Calculated properties

formula & space group & case & functional & remark & result & experiment \\
\hline
Co$_2$LiNaO$_4$ & R-3m, rhombohedral & periodic 1/1 multilayer & PBEsol & - & ΔH$_f$ -1.48 eV per atom & - \\
Ti$_3$CN$_2$ & P-3m1, trigonal & same cell size and shape as Hf$_3$CN$_2$ & PBEsol & - & average DOS within approximately ±0.2 eV of the Fermi level 0.496 states/eV per atom & - \\
Al$_2$OsNi & P4/mmm, tetragonal & - & PBEsol & - & compression modulus 214 GPa & - \\
rock-salt sodium fluoride & - & ε_[110] = -3%, uniaxial & PBEsol & - & electron effective mass m* 0.56 m_e & - \\
SnSi$_3$ & P-4m2, tetragonal & biaxial ε$_∥$ = +1.5%, (001) plane & r²SCAN & - & volume 23.8 Å3/atom & - \\
WMoCAl & P3m1, trigonal & - & r²SCAN & - & ab-plane ρ × λ 9.095 10⁻¹⁶ Ω m²; bulk resistivity × MFP, c direction 22.40 10⁻¹⁶ Ω m² & - \\
B3 zinc monoxide & - & ε_[110] = -2.4%, uniaxial & GW (G₀W₀@PBE) & - & calculated band gap 1.77 eV & unstrained ZnO (zinc blende, F-43m): band gap 3.27 eV \\
CuIr & P-6m2, hexagonal & - & r²SCAN & - & volume 13.2 Å3/atom & - \\
hexagonal close-packed elemental magnesium & - & - & PBEsol & - & lattice constant a 3.169 angstrom; c lattice constant 5.171 angstrom; ρ$_{calc}$ 1.795 g/cm^3; average nearest-neighbor distance 3.167 angstrom & a = 3.209, c = 5.209 Å (hcp, 300 K), density 1.74 g/cm³ (cast) \\
ZrMo & Pm-3m & on the lattice of TiMo & r²SCAN & doubtful & dimensionless electron–phonon coupling λ$_{el}$-ph 1.882; average distance an electron travels between collisions at 300 K 2.420 nm & - \\
cristobalite-like boron orthophosphate & - & biaxial ε$_∥$ = +1.5%, (100) plane & HSE06@PBE & - & calculated band gap 9.22 eV & - \\
LiAsCl$_6$ & R-3, rhombohedral & - & r²SCAN & - & ρ$_{calc}$ 2.704 g/cm^3; average nearest-neighbor distance 2.312 angstrom; lattice constant a 6.130 angstrom; c lattice constant 16.68 angstrom; average distance from the Cl site to its first coordination shell 2.268 angstrom & - \\
Al$_2$Mo$_3$Ti$_3$ & R32, rhombohedral & - & PBEsol & - & elastic constant C$_{33}$ 264.9 GPa; elastic constant C$_{44}$ 66.77 GPa; Poisson's ratio ν$_H$ in the Hill approximation 0.342; polycrystalline longitudinal elastic wave velocity v$_l$ 6.193 km s⁻¹; transverse sound velocity v$_t$ of the polycrystalline aggregate 3.037 km s⁻¹; Debye temperature from elastic constants 408.5 K & - \\
InMg$_3$ & P6$_3$/mmc, hexagonal & - & PBEsol & - & elastic constant C$_{33}$ 61.49 GPa; elastic constant C$_{44}$ 10.27 GPa; highest Gamma-point phonon wavenumber of the calculated cell 245.3 1/cm; Poisson's ratio ν$_H$ in the Hill approximation 0.355; polycrystalline longitudinal elastic wave velocity v$_l$ 4.149 km s⁻¹; transverse sound velocity v$_t$ of the polycrystalline aggregate 1.969 km s⁻¹ & - \\
vanadium hemicarbide (V$_2$C) & P-3m1, trigonal & same cell size and shape as Nb$_2$C & PBEsol & - & calculated band gap 0.00 eV & unstrained VC0.5 (alloy, orthorhombic, Pbcn): band gap 0 eV (a metal, no gap) \\
fcc strontium & - & - & PBEsol & - & highest Gamma-point phonon wavenumber of the calculated cell 108.3 1/cm; Poisson's ratio ν$_H$ in the Hill approximation 0.276 & Poisson's ratio 0.28 (fcc, polycrystal, derived from measured elastic moduli) \\
Al$_3$BN$_4$ & P-43m, cubic & - & TPSS & - & volume 9.3 Å3/atom & - \\
Rb4IF3 & Pm-3m & - & LDA & - & hole conductivity effective mass (directional harmonic mean) 0.778 m_e; Hill-averaged shear modulus G$_H$ 10.12 GPa; Young's modulus (Voigt–Reuss–Hill average) 26.19 GPa; highest Gamma-point phonon wavenumber of the calculated cell 201.6 1/cm; Poisson's ratio ν$_H$ in the Hill approximation 0.294; polycrystalline longitudinal elastic wave velocity v$_l$ 3.095 km s⁻¹ & - \\
ScLiS$_2$ & R-3m, rhombohedral & at 2 gigapascals & PBEsol & - & volume 16.8 Å3/atom & - \\
calcium titanium trioxide (CaTiO$_3$) & R-3, rhombohedral & - & PET-OMAD-S (machine-learned potential) & without LO-TO splitting & ω$_{max}$(Γ) 681 1/cm & - \\
AlCu & P6$_3$/mmc, hexagonal & - & LDA & - & calculated band gap 0.00 eV & AlCu (C2/m): band gap 0 eV (metallic, no gap) \\
magnesium germanium nitride (MgGeN$_2$) & P3m1, trigonal & biaxial ε$_∥$ = +1.5%, (0001) plane & PBEsol & - & elastic constant C$_{44}$ 58.02 GPa; strain-induced change in total energy 4.846 meV per atom; mean in-plane normal stress in the tension-positive convention 4.430 GPa; Poisson's ratio ν$_H$ in the Hill approximation 0.266; polycrystalline longitudinal elastic wave velocity v$_l$ 7.155 km s⁻¹; transverse sound velocity v$_t$ of the polycrystalline aggregate 4.042 km s⁻¹ & - \\
Mo$_2$Ta & I4/mmm, tetragonal & - & PBEsol & without LO-TO splitting & ω$_{max}$(Γ) 276 1/cm & - \\
cubic Laves phase Ir$_2$Sr & - & - & PBEsol & without LO-TO splitting & ω$_{max}$(Γ) 197 1/cm & - \\
InTi$_2$C MAX phase & - & at 2.5 gigapascals & PBEsol & - & average DOS within approximately ±0.2 eV of the Fermi level 0.303 states/eV per atom & - \\
vacancy-ordered double perovskite Cs2PtCl6 & Fm-3m & - & PBEsol & without LO-TO splitting & ω$_{max}$(Γ) 332 1/cm & highest zone-centre phonon 335 cm⁻¹ (powder, Raman) \\
AgScS$_2$ & P3m1, trigonal & - & r²SCAN & - & hole conductivity effective mass (directional harmonic mean) 0.481 m_e & - \\
GaCaN & P4/nmm, tetragonal & - & r²SCAN & - & average DOS within approximately ±0.2 eV of the Fermi level 0.138 states/eV per atom; directionally averaged bare plasma frequency 4.208 eV; basal-plane Drude plasma energy ħω_p 4.980 eV; ω$_p$ ∥ c 1.877 eV; bulk resistivity × MFP, directional mean 25.60 10⁻¹⁶ Ω m²; ab-plane ρ × λ 18.57 10⁻¹⁶ Ω m² & - \\
half-Heusler NiZrGe & - & - & PBEsol & - & hole conductivity effective mass (directional harmonic mean) 0.598 m_e; Hill-averaged shear modulus G$_H$ 86.30 GPa; Young's modulus (Voigt–Reuss–Hill average) 217.8 GPa; elastic constant C$_{11}$ 268.9 GPa; elastic constant C$_{12}$ 93.86 GPa & - \\
magnesium monoxide (MgO) & - & biaxial ε$_∥$ = +1%, (111) plane & GW (G₀W₀@PBE) & - & calculated min. direct gap 6.909 eV & unstrained MgO (Fm-3m): band gap 7.8 eV \\
boron subphosphide (B$_6$P) & R-3m, rhombohedral & biaxial ε$_∥$ = +2.4%, (0001) plane & PBEsol & - & lattice constant a 6.113 angstrom; c lattice constant 11.68 angstrom; ρ$_{calc}$ 2.526 g/cm^3; average nearest-neighbor distance 1.786 angstrom; shortest B–neighbor distance in the first coordination shell 1.748 angstrom; maximum distance from B to its first-shell neighbors 1.957 angstrom & unstrained B6P (R-3m): density 2.6 g/cm³ (crystal or theoretical maximum density); unstrained B6P (rhombohedral, R-3m): a = 5.99, c = 11.84 Å \\
Bi$_3$Ag$_4$Mg$_4$Sb & P-43m, cubic & - & PET-OMAD-S (machine-learned potential) & - & Hill-averaged shear modulus G$_H$ 14.48 GPa; Young's modulus (Voigt–Reuss–Hill average) 39.99 GPa; highest Gamma-point phonon wavenumber of the calculated cell 181.2 1/cm; energy relative to the composition-weighted average of MgAgSb and MgAgBi in their F-43m forms 2.647 meV per atom; Poisson's ratio ν$_H$ in the Hill approximation 0.381; polycrystalline longitudinal elastic wave velocity v$_l$ 3.188 km s⁻¹ & - \\